Computed values

Compound, Symmetry, Functional, Volume [Å³ per atom], experimental value
orthorhombic Ba2In2Se5, Pbca, r²SCAN+D3, 30.8, volume = 30.57 Å³/atom (diffraction)
cubic La3Te4, I-43d, revPBE, 33.2, volume = 31.79 Å³/atom (diffraction)